Ba(IO3)2 (C2/c): theory against experiment

Formation energy
- calculated, r2SCANh: -1.109 eV/atom
- calculated, r²SCAN: -1.14 eV/atom
- calculated, r2SCAN+rVV10: -1.195 eV/atom
- calculated, HSE06: -1.029 eV/atom
- calculated, PBEsol: -1.21 eV/atom
- calculated, r2SCAN+D3(BJ)-ATM: -1.251 eV/atom
- calculated, PBE: -1.025 eV/atom
- experiment: -1027 kJ/mol, or -1.183 eV/atom (formation enthalpy, compiled standard thermochemical table)

Density
- calculated, r2SCANh: 4.84 g/cm³
- calculated, HSE06: 4.7 g/cm³
- calculated, r²SCAN: 4.81 g/cm³
- calculated, PBE: 4.54 g/cm³
- calculated, r2SCAN+rVV10: 5.03 g/cm³
- experiment: 5.23 g/cm³ (293 K)